DFT results

[HSE06] Cs4Cu3Cd5Sb15 (space group R3): theoretical VBM–CBM gap = 0.97 eV
[HSE06] CsSbO2 (space group C2/c): theoretical VBM–CBM gap = 3.41 eV
[HSE06] RbTlBr2 (space group P4/mmm): theoretical VBM–CBM gap = 2.71 eV
[HSE06] LaBiOS2 (space group P4/nmm): theoretical VBM–CBM gap = 1.24 eV [lab value: optical gap = 1.0 eV (from a Tauc plot that assumes a direct transition, at an unstated temperature, by diffuse reflectance, on a powder)]
[evGW0] defect chalcopyrite mercury gallium selenide (space group I-4): theoretical VBM–CBM gap = 2.24 eV [lab value: band gap = 1.8 eV (powder, 295 K, diffuse reflectance)]
[r2SCAN+D4] trigonal iridium ditelluride: theoretical VBM–CBM gap = 0.00 eV [lab value: IrTe2 (C2/m): band gap = 0 eV (a metal, no gap)]
[HSE06] zinc(II) hydroxide (space group P2_1): theoretical VBM–CBM gap = 4.21 eV
[HSE06] CaPbSb2I4 (space group P3m1): theoretical VBM–CBM gap = 0.99 eV
[an optimally tuned hybrid with spin-orbit coupling] ThTeO5 (space group Immm): theoretical VBM–CBM gap = 4.47 eV
[HSE06] BaBiCuS3 (space group Cmcm): theoretical VBM–CBM gap = 2.24 eV
[HSE06] K2Zr3OF12 (space group R-3m): theoretical VBM–CBM gap = 7.66 eV
[DD-RSH-CAM with spin-orbit coupling] chalcopyrite lithium indium telluride: theoretical VBM–CBM gap = 2.48 eV [lab value: band gap = 1.5 eV (tetragonal, direct)]
[HSE06] NaMoO3F (space group P2_1/m): theoretical VBM–CBM gap = 4.95 eV
[DD-r2SCANH with spin-orbit coupling] GeF3 (space group P2_1): theoretical VBM–CBM gap = 8.05 eV
[GW (G0W0 from r2SCAN)] InSnSeCl (space group Pmn2_1), start: r²SCAN: theoretical VBM–CBM gap = 1.48 eV
[HSE06+D3] TaSe2Br2 (space group C2/m): theoretical VBM–CBM gap = 1.22 eV